DFT results

1. Zn3In [P6_3/mmc]: PET-OMat-S (machine-learned potential) volume 18.4 Å³/atom
2. FeB2 [Pmmn]: PET-OMat-S (machine-learned potential) volume 7.6 Å³/atom; vs expt.: FeB2 (P6/mmm): volume = 8.12 Å³/atom (diffraction)
3. Na2YBiO4 [P2/m], at 2.5 GPa: rev-vdW-DF2 volume 14.0 Å³/atom
4. ordered PbGe0.5Si0.5 [P3m1]: DFT (LDA) volume 27.7 Å³/atom
5. K2AgSb [Cmcm], -2.25% uniaxial strain along [100]: DFT-PBEsol volume 32.6 Å³/atom; vs expt.: unstrained K2AgSb (C2221): volume = 33.97 Å³/atom (diffraction)
6. ordered Ta0.5Nb0.5Ru3 [P4/mmm]: DFT-r2SCAN volume 14.5 Å³/atom
7. Zr5Sn3O16 [P1]: DFT-PBEsol volume 11.1 Å³/atom
8. YOI [Pmmn]: HSE06+D3 volume 27.3 Å³/atom
9. MgY2Al [Immm]: DFT-PBEsol volume 24.2 Å³/atom
10. CaIrSn [P4/nmm], +1.5% biaxial strain in the (001) plane: DFT-HSE06 volume 23.5 Å³/atom
11. CoAuCu [P3m1], +3% biaxial strain in the (11-20) plane: MACE-MPA-0 (machine-learned potential) volume 14.6 Å³/atom
12. Ta2NbW3 [Cmmm]: HISS+SOC volume 16.7 Å³/atom
13. In2CoSn [P6_3/mmc]: DFT-PBEsol volume 19.9 Å³/atom
14. PtNi3O6 [R3]: DFT-r2SCAN volume 9.7 Å³/atom
15. BaAu3Si [I4mm]: DFT-r2SCAN volume 22.6 Å³/atom
16. MgCd3O4 [I4/mmm]: DFT-PBEsol volume 12.3 Å³/atom
17. MgCd2Se3 [P-3m1]: PET-OMAD-S (machine-learned potential) volume 21.7 Å³/atom
18. γ-TaNO, -1.6% biaxial strain in the (001) plane: AM05 volume 13.1 Å³/atom; vs expt.: unstrained TaNO (C2/m): volume = 13.51 Å³/atom (diffraction)
19. PbSi6C [P3m1]: DFT-HSE06 volume 18.9 Å³/atom
20. cubic perovskite CsCaBr3 [Pm-3m], -0.5% uniaxial strain along [001]: r2SCAN+D3(BJ) volume 36.4 Å³/atom
21. BaCu2Si [P6_3/mmc]: DFT-PBEsol volume 20.6 Å³/atom
22. Al3InS2Se4 [P1]: DFT (LDA) volume 23.8 Å³/atom
23. RbKAg2Te2 [P-3m1]: optB88-vdW volume 33.1 Å³/atom
24. InGa2P3 [I-4m2], +2.4% biaxial strain in the (001) plane: GFN1-xTB (tight binding) volume 23.9 Å³/atom